Task: estimate the DFT-r2SCAN result for orthorhombic HfZr2N (C2221, #20) (remark: 59% if the elements aren't told apart).
Answer: share of the equilibrium shape on its main form of face 40 %

Task: estimate the DFT-r2SCAN result for trigonal SrTiTeO6 (P312, #149).
Answer: shear modulus 47 GPa and Young's modulus 123 GPa

Q: What does the study of doping limits (r2SCAN+rVV10, against HSE06's band edges) give for monoclinic LaSe2 (P21/c, #14)?
A: The p-type doping limit above the valence-band top is -0.70 eV.

Task: estimate the derived from HSE06+D3, and from the study of self-trapping (r2SCAN, with the carrier's self-interaction removed), with any spin-orbit correction result for orthorhombic RbTaB2O6 (Pmn21, #31).
Answer: calculated band gap, with any spin-orbit shift, less the depth of the self-trapped hole's level 2.38 eV

Q: What does DFT-r2SCAN give for orthorhombic CaHf4N6 (Cmcm, #63)?
A: The volume is 13 Å³/atom.

Q: What does DFT-r2SCAN give for monoclinic CaLa3Fe4O12 (Pm, #6)?
A: The largest atomic moment is 3.64 μB, the magnetisation is 0.00 T, the size of the spin polarisation at Fermi level is 0.00 % and the lead of parallel spins over the best other order is -137 meV per magnetic atom.

Q: What does r2SCAN+rVV10 give for defect chalcopyrite HgGa2Se4?
A: The bulk modulus is 41 GPa.
When HgGa2Se4 (I-4) is measured, the bulk modulus is 39 GPa (powder, high-pressure XRD to 13.2 GPa in methanol-ethanol).

Q: What does r2SCAN+rVV10 give for orthorhombic K2CdTe2 (Ibam, #72)?
A: The density is 3.96 g/cm³ and the cohesive energy is 2.66 eV/atom.

Task: estimate the r2SCAN+U+rVV10 result for CaCl2-type PtO2 (no spin).
Answer: density 11.84 g/cm³
Experimentally, PtO2 (phase not stated) has a density of 10200 kg/m³ (298 K).

Task: estimate the DFT-r2SCAN result for trigonal Li3Pu2Rh4 (P-3m1, #164).
Answer: bulk modulus 102 GPa

Task: estimate the DFT-HSE06 result for ZnTa2O6 (Imm2).
Answer: volume 12 Å³/atom
As measured, ZnTa2O6 (Pbcn) has a volume of 11.32 Å³/atom (diffraction).

Q: What does DFT-r2SCAN give for a (201)-oriented surface of cubic V6MnSi (Pm-3, #200)?
A: The surface energy is 2.8 J/m2.

Q: What does r2SCANh give for tetragonal LiCu23Ta8Se32 (P-42m, #111)?
A: The volume is 23 Å³/atom.

Q: What does r2SCAN+rVV10 give for monoclinic Na12Cd7In (Cm, #8)?
A: The calculated band gap is 0.0 eV.

Q: What does the study of adsorption in BEEF-vdW (on RPBE's structures) give for a (301)-oriented surface of tetragonal RePt8 (I4/mmm, #139)?
A: The spread of the adsorption energy of H over BEEF-vdW's ensemble is 0.07 eV, the spread of the adsorption energy of S over BEEF-vdW's ensemble is 0.23 eV and the spread of the adsorption energy of H less that of S over BEEF-vdW's ensemble is 0.22 eV.

Task: estimate the DFT-r2SCAN result for tetragonal YCu2Ga2 (P4/nmm, #129).
Answer: bulk modulus 105 GPa